Calculated properties

## rocksalt silver bromide [Fm-3m, No. 225]
PET-OMAD-S (machine-learned potential) results
volume: 22.9 Å³ per atom
expt.: volume = 24.04 Å³/atom (diffraction)